Simulation summary

## orthorhombic Ag2ZnSnS4 (space group Aem2)
WC results
configurational energy (I-42m ordering taken as zero): -2.938 meV per atom

## orthorhombic Hg2ZnO3 (space group Cmc2_1)
SevenNet-l3i5 (machine-learned potential) results
Voigt–Reuss–Hill shear modulus: 17.31 GPa
E_Hill: 49.00 GPa
VRH Poisson's ratio: 0.415
polycrystalline P-wave velocity: 3.690 km/s
transverse acoustic velocity vT in polycrystalline form: 1.405 km/s
Debye temperature from elastic wave velocities: 187.4 K

## H2CoO2, sheet, spins up-up-down
DFT-PBEsol results
remark: doubtful
energy referenced to the solution from a parallel initial spin alignment: 59.78 meV per Co atom

## monoclinic Mn3FeNi4 (space group P2/m)
GAM results
DOS near EF (about ±0.2 eV): 0.675 states/eV per atom
degree of spin polarisation around EF: -60.31 %
maximum spin magnetic moment on a single atom: 3.655 μB

## monoclinic RuO4 (space group C2/c), +2% biaxial strain in the (001) plane
r²SCAN+D3(BJ) results
lattice parameter a: 9.327 Å
unit cell dimension b: 4.393 Å
c-axis length: 8.220 Å
theoretical density: 3.656 g/cm^3
average nearest-neighbor distance: 1.689 Å
shortest bond length from O to its first coordination sphere: 1.688 Å
expt.: unstrained RuO4 (monoclinic, C2/c): density 3.29 g/cm³ (298 K)

## tetragonal CS2 (space group P4_2/mnm)
GW (G₀W₀@HSE06) results
calculated minimum direct energy gap: 5.745 eV

## trigonal CoPt (space group P-3m1)
DFT (LDA) results
DOS near EF (about ±0.2 eV): 0.735 states/eV per atom
mean magnitude of the group velocity on the Fermi surface: 4.788 10⁵ m/s
degree of spin polarisation around EF: -42.35 %
maximum spin magnetic moment on a single atom: 1.823 μB
orbital contribution to the magnetic moment of the most magnetic element: 0.098 μB
expt.: CoPt (CuAuI type, P4/mmm): ordered moment 1.6 μB (for Co, atomically ordered)

## tetragonal Ta4RhSn (space group I422)
DFT-PBEsol results
DOS near EF (about ±0.2 eV): 0.849 states/eV per atom
elastic constant C11: 266.0 GPa
elastic constant C12: 211.8 GPa
elastic constant C13: 152.0 GPa
elastic constant C33: 332.1 GPa
elastic constant C44: -17.97 GPa

## double perovskite Pb2FeMoO6
DFT-r2SCAN results
net magnetic moment μ: 0.4 μB/atom

## PtCu3Al4 (space group Im-3m)
WC results
calculated bandgap: 0.0 eV

## orthorhombic SrCaMgPAs (space group Cmc2_1)
DFT-HSE06 results
lattice parameter a: 4.309 Å
unit cell dimension b: 16.62 Å
c-axis length: 7.255 Å
theoretical density: 3.297 g/cm^3
average nearest-neighbor distance: 2.757 Å
shortest bond length from Mg to its first coordination sphere: 2.552 Å

## orthorhombic BaScCuSe3 (space group Cmcm), -1.5% uniaxial strain along [100]
DFT-PBEsol results
electron effective mass m*: 0.66 mₑ

## Y9In3O2 (space group P-3m1)
optB88-vdW results
remark: doubtful: it includes the strain energy of another functional's geometry
formation energy: -1.2 eV per atom

## hexagonal Y6FeAs2 (space group P-62m)
DFT-PBEsol results
softest optical mode frequency at q = 0 (negative if unstable): 55.70 1/cm

## monoclinic V2Au (space group C2/m)
DFT-PBEsol results
bulk modulus B: 191 GPa

## TiCo2Al (space group P4/mmm), on the lattice of TiRu2Al
BLYP results
DOS near EF (about ±0.2 eV): 0.513 states/eV per atom
mean magnitude of the group velocity on the Fermi surface: 3.356 10⁵ m/s
degree of spin polarisation around EF: 56.77 %
maximum spin magnetic moment on a single atom: 0.679 μB
expt.: unstrained TiCo2Al (Fm-3m): ordered moment 0.35 μB (for Co)

## orthorhombic In7P3As3Sb (space group Imm2)
TM results
remark: doubtful: the gap is so narrow that the bands may be crossed or inverted
calculated bandgap: 0.0 eV

## rhombohedral SrBi2S4 (space group R3m), R3m order with 10% unlike pairs
r²SCAN+D3(BJ) results
formation energy: -0.9 eV per atom

## Bi2Te3-type In2Te3 (space group R-3m), +2.25% uniaxial strain along [11-20], other dimensions held
OFR2 results
DOS near EF (about ±0.2 eV): 0.264 states/eV per atom

## WCo2Zn (space group P4/mmm)
PET-OMat-S (machine-learned potential) results
formation energy: 0.0 eV per atom

## tetragonal Cd2ZnGe2O7 (space group P-42_1m)
MACE-MPA-0 (machine-learned potential) results
formation energy: -1.5 eV per atom

## orthorhombic Ag2BiSbS2Cl4 (space group Amm2)
PET-MAD-S 1.6+D3(BJ) (machine-learned potential) results
formation energy: -0.8 eV per atom

## LaYAl2O6 (space group Imm2)
rev-vdW-DF2 results
remark: doubtful
hole effective mass (harmonic mean over directions): 1.038 mₑ

## C40 VSi2 (space group P6_222), +1% biaxial strain in the (11-20) plane
DFT (LDA) results
DOS near EF (about ±0.2 eV): 0.601 states/eV per atom

## CrB-type VB (space group Cmcm)
DFT-r2SCAN results
lattice parameter a: 3.033 Å
unit cell dimension b: 8.011 Å
c-axis length: 2.959 Å
theoretical density: 5.704 g/cm^3
average nearest-neighbor distance: 2.007 Å
shortest bond length from V to its first coordination sphere: 2.226 Å
expt.: a = 3.059, b = 8.046, c = 2.971 Å (polycrystal, X-ray diffraction, on the paper's own axes), density 5.6 g/cm³ (orthorhombic, theoretical density)

## trigonal ScTiTaO6 (space group P-31c)
DFT-PBEsol results
electron effective mass m*: 1.68 mₑ

## Sr2Au3ZnGa4 (space group P-4m2)
AM05 results
calculated bandgap: 0.0 eV

## triclinic Al5GaSb5As (space group P1)
DFT-r2SCAN results
atomic volume: 28 Å³ per atom

## rhombohedral PbReF6 (space group R-3m)
DFT-HSE06 results
atomic volume: 14 Å³ per atom

## monoclinic Ti6C3N2 (space group C2/m)
GFN1-xTB (tight binding) results
bulk modulus B: 236 GPa

## Sn3HfS3Se5 (space group P3m1)
DFT-HSE06 results
calculated minimum direct energy gap: 1.824 eV

## monoclinic CuSn2Sb3 (space group Cc), at 2 GPa
DFT-PBEsol results
DOS near EF (about ±0.4 eV): 0.164 states/eV per atom